{"formula": "orthorhombic Ag2FBr", "sg": "Amm2", "xc": "DFT (PBEsol)", "formation energy per atom [eV/atom]": -0.6}
{"formula": "cubic RbTlPtI6", "sg": "F-43m", "xc": "DFT (PBEsol)", "formation energy per atom [eV/atom]": -0.8}
{"formula": "MnGeSeTe", "sg": "R3m", "xc": "DFT (PBEsol)", "remark": "not the ground state", "formation energy per atom [eV/atom]": -0.1}
{"formula": "LaNi2BiSi", "sg": "I4mm", "xc": "PET-OMat-S (machine-learned potential)", "formation energy per atom [eV/atom]": -0.5}
{"formula": "trigonal ordered BiTe0.5Se0.5", "sg": "P3m1", "xc": "SevenNet-0+D3(BJ) (machine-learned potential)", "formation energy per atom [eV/atom]": -0.3}
{"formula": "orthorhombic NbSi4C5", "sg": "Imm2", "xc": "DFT (r2SCAN)", "remark": "doubtful: it includes the strain energy of another functional's geometry", "formation energy per atom [eV/atom]": -0.1}
{"formula": "M-type yttrium tantalate", "xc": "r2SCAN+rVV10", "remark": "doubtful: it includes the strain energy of another functional's geometry", "formation energy per atom [eV/atom]": -3.7, "expt.": "formation enthalpy -2067 kJ/mol (powder, 298 K, oxide melt solution calorimetry)"}
{"formula": "cubic Ni6MnSe8", "sg": "Fm-3m", "xc": "DFT (PBEsol)", "remark": "doubtful: it includes the strain energy of another functional's geometry", "formation energy per atom [eV/atom]": -0.1}